C5H5NICl (P21/m): theory against experiment

Volume
- calculated, r2SCAN+D3(BJ)-ATM+SOC: 14.09 Å³/atom
- calculated, PET-OMAD-S+D3(BJ) (machine-learned potential): 13.12 Å³/atom
- calculated, HSE06+D3: 14.49 Å³/atom
- calculated, PET-MAD-S 1.6+D3(BJ) (machine-learned potential): 14.05 Å³/atom
- calculated, r2SCAN+D4: 14.12 Å³/atom
- calculated, r2SCAN+rVV10: 13.84 Å³/atom
- calculated, rVV10: 13.86 Å³/atom
- calculated, r2SCAN+D3(BJ)-ATM: 14.09 Å³/atom
- calculated, r2SCAN+D3(BJ): 13.98 Å³/atom
- lab: 14.63 Å³/atom (295 K, diffraction)